Simulation summary

Task: estimate the rVV10 result for triclinic C₁₈H₁₀Cl₂O₂Se₂ [P1̄] (under 4 GPa).
Answer: mean atomic volume 9.7 A^3/atom

Q: What does hybrid DFT (HSE06) give for hexagonal Mn₆ZrGe₆ [P6/mmm] (120-degree spin ordering)?
A: The electronic DOS in a window of about ±0.4 eV centered on the Fermi energy is 0.349 states/eV per atom and the largest on-site spin moment is 3.886 Bohr magnetons.
Experimentally, Mn6ZrGe6 (P6/mmm) has an ordered moment of 2.06 μB (for Mn, 300 K, neutron powder diffraction).

Q: What does DFT (r2SCAN) give for trigonal Al₃GaP₃As [P3m1]?
A: The formation energy from the elements is -0.65 eV/atom.

Q: What does hybrid DFT (HSE06) give for Cs2Rb2AuBr2Cl [P2/m] (remark: doubtful)?
A: The electron effective mass m* is 0.64 mₑ.